Compound, Space group, Method, Cell volume per atom [A^3/atom], measured
tetragonal Zr3Co34Ga33, P4/m, r2SCAN, 12, -
hexagonal ordered CaSe0.5S0.5, P-6m2, r2SCAN, 25, -
tetragonal Mg5Zn2NiO8, P4/mmm, r2SCAN+U, 9, -
cubic bismuth orthosilicate, I-43d, HSE06, 15, volume 14.28 Å³/atom (diffraction)